| Crystal | Symmetry | System | Theory | Remark | Result | experimental value |
|---|---|---|---|---|---|---|
| magnesium metagermanate | R3 | under biaxial strain of -1.2% in the (0001) plane | rigid-ion Morse (force field) | - | energy relative to the unstrained structure 3.980 meV/atom; avg. in-plane stress (+ = tension) -5.571 GPa | - |
| Fe₄Si₃Ge₃ | C222 | - | PET-OMat-S+D3(BJ) (machine-learned potential) | - | E_form -0.32 eV per atom | - |
| B20 chromium monogermanide | P2₁3 | +1.5% uniaxial strain parallel to [111] | r²SCAN | doubtful | energy relative to the unstrained structure 1.701 meV/atom; axial stress under uniaxial loading (tensile positive) 2.825 GPa | - |
| CaAg6Sn2 | P4/mmm | - | PBEsol | - | D(E) averaged from about 0.2 eV below to about 0.2 eV above EF 0.301 states/eV per atom; Hill shear modulus 20.17 GPa; isotropic Young's modulus in the Voigt–Reuss–Hill (VRH) scheme 55.62 GPa; C11 115.7 GPa; C12 31.89 GPa; C13 73.66 GPa | - |
| Lu₂Pt₂O₇ | Fd-3m | - | mTASK | - | photon energy at which the absorption coefficient reaches 10 μm⁻¹ 3.507 eV; optical reflectance for 589 nm light 19.66 %; refractive index at 589 nm 2.593; imaginary part of the refractive index at 589 nm 0.000; refractive index at 193 nm 1.752; imaginary part of the refractive index at 193 nm 1.330 | - |
| Ru3Ni5 | Cmmm | - | SevenNet-l3i5 (machine-learned potential) | - | Hill shear modulus 78.86 GPa; isotropic Young's modulus in the Voigt–Reuss–Hill (VRH) scheme 214.2 GPa; Hill-averaged Poisson ratio 0.358; aggregate compressional wave velocity VP 5.870 km s⁻¹; transverse wave speed cT in a polycrystalline solid 2.759 km s⁻¹; Debye temperature (elastic) 404.4 K | - |
| Cs₂CuRhF₆ | Fm-3m | - | LAK | - | photon energy at which the absorption coefficient reaches 10 μm⁻¹ 0.991 eV; optical reflectance for 589 nm light 65.42 %; refractive index at 589 nm 0.211; imaginary part of the refractive index at 589 nm 0.987; refractive index at 193 nm 1.951; imaginary part of the refractive index at 193 nm 0.959 | - |
| SrNi2P2 | I4/mmm | - | SevenNet-l3i5 (machine-learned potential) | - | bulk modulus B 60 GPa | - |
| LaCoZn₃ | Pm-3m | pressurized to 15 GPa | r²SCAN | - | magnetic moment 0.12 Bohr magnetons per atom | - |
| Cd₂Hg₃Se₂TeS₂ | Pm | - | r²SCAN | - | volume 29.1 Å³ per atom | - |
| gallium monosulfide | Pnnm | - | PBEsol | - | D_calc 4.216 g/cm^3; mean distance to the closest neighbouring atom 2.326 Å; a 4.601 Å; lattice constant b 9.582 Å; unit cell dimension c 3.637 Å; mean Ga-site bond distance (CN = 4) 2.371 Å | GaS (hexagonal (lamellar), P63/mmc): density 3.86 g/cm³ |
| Sc₂N₃ | P-3m1 | - | r²SCAN+SOC | - | D(E) averaged from about 0.2 eV below to about 0.2 eV above EF 0.859 states/eV per atom | - |
| Mn₄CoPd₁₅ | P4/mmm | - | PBEsol | - | volume 14.2 Å³ per atom | - |
| Sr₂Cu₂O₅ | Pbam | -2% uniaxial strain parallel to [001] | r²SCAN | - | calculated VBM–CBM gap 0.00 eV | - |
| SC16 gallium monoarsenide | - | - | GFN1-xTB (tight binding) | - | volume 22.1 Å³ per atom | GaAs (F-43m): volume 22.59 Å³/atom (diffraction) |
| Ba2PbWO6 | C2/m | - | PBEsol | - | calculated minimum vertical band gap 1.942 eV | - |
| LiLa₂AuO₂Se₂ | P-4m2 | - | GW (G0W0 from HSE06) | - | calculated VBM–CBM gap 2.57 eV | - |
| FeCo₂PtN | P4/mmm | under biaxial strain of +2% in the (001) plane | r²SCAN-L | - | magnetic moment 1.26 Bohr magnetons per atom | - |
| Cu₄TeSe₅ | I4/m | - | PBEsol | - | optical reflectance for 589 nm light 65.56 %; refractive index at 589 nm 2.503; imaginary part of the refractive index at 589 nm 4.099; refractive index at 193 nm 1.269; imaginary part of the refractive index at 193 nm 1.755 | - |
| Mg₂Sc₂Ti | I4/mmm | shear strain of +1.5% between the [001] and [110] directions | BLYP | - | calculated VBM–CBM gap 0.00 eV | - |
| NiCo₃Si₈ | Cmmm | - | PBEsol | - | volume 12.6 Å³ per atom | - |
| Mg₃Y₃PtCu₂ | P-62m | pressurized to 8 GPa | MS2 | - | D(E) averaged from about 0.2 eV below to about 0.2 eV above EF 0.961 states/eV per atom | - |
| NbCoSe₂ | P-4m2 | (001) plane strained biaxially by +3.6%, remaining dimensions unchanged | rVV10 | doubtful | MAE (positive for easy axis) -0.042 meV/atom | - |
| Cu₂CdSnSeS₃ | P1 | lattice parameters set to Cu₂CdGeSeS₃ values | r²SCAN | - | electron band mass 0.08 m_e | - |